Simulation summary

formula & symmetry & system & theory & remark & result & expt. \\
\hline
trigonal SnAg$_{2}$F$_{6}$ & P$\bar{3}$1m & - & PBEsol & - & lowest optical phonon at the zone centre (negative if imaginary) 28.06 cm⁻¹ & - \\
GaAlAsSb & P3m1 & - & PET-MAD-S 1.6 (machine-learned potential) & - & lowest optical phonon at the zone centre (negative if imaginary) 36.71 cm⁻¹ & - \\
tetragonal VAuBeO$_{4}$ & I$\bar{4}$ & constrained to the BeAgVO$_{4}$ lattice & r2SCAN & - & lowest optical phonon at the zone centre (negative if imaginary) -66.02 cm⁻¹; mean electronic relative permittivity 5.292; long-wavelength refractive index (mean over directions) 2.300 & - \\
orthorhombic GaAl$_{4}$P$_{3}$Se$_{3}$ & Pmm2 & - & HSEsol & - & calculated band gap 1.7 eV & - \\
tetragonal TiZrAs & I4/mmm & - & MACE-MPA-0 (machine-learned potential) & without LO-TO splitting & top optical phonon 293 cm-1 & - \\
Cu2SiS3 & Imm2 & - & MS0 & doubtful & hole mass (harmonic mean over directions) 1.258 m_e & - \\
tetragonal MoTa$_{2}$Hf & P4/mmm & - & PET-MAD-S 1.6 (machine-learned potential) & - & energy of formation -0.1 eV/atom & - \\
tetragonal SnGaAl$_{5}$ & P4/mmm & - & PBEsol & - & density of states within about 0.2 eV of the Fermi level 0.424 states/eV per atom & - \\
rhombohedral In$_{6}$Au$_{2}$AgNi$_{3}$ & R$\bar{3}$ & +4.5% (0001) biaxial strain, out-of-plane dimension fixed & r2SCAN & - & mean distance to the nearest neighbour 2.662 Å; shortest distance from In to its first shell of neighbours 2.716 Å; longest distance from In to its first shell of neighbours 2.975 Å & - \\
cubic Cu$_{3}$AsS$_{4}$ & P$\bar{4}$3m & +2% (111) biaxial strain & HSE06 & - & volume 19 Å³/atom & unstrained Cu3AsS4 (Pmn21): volume = 18.37 Å³/atom (diffraction) \\
trigonal Nb$_{2}$ZrSi$_{2}$C$_{5}$ & P3m1 & - & HSE06 & without LO-TO splitting & top optical phonon 793 cm-1 & - \\
Cd2Zn3S2Se3 & Imm2 & +0.5% biaxial strain in the (001) plane & LDA & - & energy relative to the unstrained cell 0.248 meV/atom; mean in-plane stress, positive in tension 0.350 GPa & - \\
rhombohedral Zn$_{2}$HgBeS$_{4}$ & R3m & - & MACE-MPA-0 (machine-learned potential) & - & bulk modulus 66 GPa & - \\
rhombohedral Al$_{3}$Pd$_{4}$La & R$\bar{3}$m & - & SG4 & - & lowest optical phonon at the zone centre (negative if imaginary) 77.34 cm⁻¹ & - \\
rhombohedral Pb$_{3}$GeO$_{6}$ & R$\bar{3}$ & constrained to the Pb$_{3}$SnO$_{6}$ lattice & M11 & - & calculated smallest direct gap 5.646 eV & - \\
orthorhombic GeAsSe & Pnna & +3% (001) biaxial strain, out-of-plane dimension fixed & r2SCAN+D3(BJ) & - & lowest optical phonon at the zone centre (negative if imaginary) 22.60 cm⁻¹ & - \\